Measurements on unstrained FeSi (B20 cubic chiral, P213) find a band gap of 0.06 eV (single crystal, electrical resistivity). HSE06 hybrid DFT gives ε-FeSi (-1.5% strain applied along the [110] axis) a calculated bandgap of 1.45 eV.
Experimentally, SnGa4S7 (Pc) has a band gap of 3.1 eV. DFT (PBEsol) gives SnGa4S7 in Pc a calculated bandgap of 2.15 eV.
HSE12s predicts that Mn$_{4}$Pt$_{3}$ in R3 (remark: not the ground state) has a calculated bandgap of 0.00 eV.
Experiment gives unstrained NbS2 (P63/mmc) a band gap of 0 eV (a metal, no gap). optB88-vdW predicts that 2H-NbS$_{2}$ (+2% axial strain along [11$\bar{2}$0] at fixed cross-section) has a calculated bandgap of 0.00 eV.